Calculations on tetragonal SrVSb2 (I4/mmm) (fixed SrVBi2 cell) with GGA-PBE yield an average DOS within approximately ±0.2 eV of the Fermi level of 0.525 states/eV per atom and a largest atomic spin magnetic moment of 3.011 Bohr magnetons.

Experiment gives Ga (Cmce) a highest zone-centre phonon of 246 cm⁻¹ (Raman scattering). Calculations on orthorhombic gallium (Cmce) with GGA-PBEsol (remark: without LO-TO splitting) yield a maximum zone-center phonon frequency (no LO-TO splitting) of 237 1/cm.

Calculations on monoclinic Sn5SeTe4 (C2/m) with GGA-PBE yield a mean atomic volume of 31.8 Å^3/atom.

Calculations on Sc3BSn (Pm-3m) (+2% uniaxial strain along [111], other dimensions held) with GGA-PBEsol yield a ΔE vs. the undeformed cell of 3.836 meV atom⁻¹ and a uniaxial stress (tension positive) of 3.274 GPa.

In the lab, unstrained FeB (Pnma) shows a band gap of 0 eV (a metal, no gap). Calculations on FeB (Pnma) (+1.2% uniaxial strain along [010]) with WC yield a calculated energy gap of 0.00 eV.

Calculations on GeSiO4 (F-43m) with GGA-PBEsol yield a CBM effective mass of 0.48 m₀.

With GGA-PBE, we obtain for rhombohedral InAl3O6 (R-3) a mean atomic volume of 9.8 Å^3/atom.

With GGA-PBEsol, we obtain for tetragonal HfTiSnSiO8 (I-4m2) (at a pressure of 4 GPa) a hole effective mass mh* harmonically averaged over directions of 1.412 m₀.

As measured, unstrained BaSe (Fm-3m) has a band gap of 3.58 eV. With GW (G0W0@PBE), we obtain for NaCl-type barium selenide (+0.8% isotropic strain within the (001) plane) a calculated energy gap of 3.22 eV.

With GGA-PBEsol, we obtain for rhombohedral MnCo3PbGa3 (R3) (remark: doubtful) an average DOS within approximately ±0.2 eV of the Fermi level of 0.399 states/eV per atom and a degree of spin polarisation around EF of -18.42 %.

Calculations on hexagonal HfMn6SiP3 (P-6m2) with GGA-PBE yield a mean atomic volume of 12.4 Å^3/atom.

With PBE+D3(BJ), we obtain for a sheet of GaS (on the lattice of GaSe) (remark: without LO-TO splitting) a maximum zone-center phonon frequency (no LO-TO splitting) of 334 1/cm.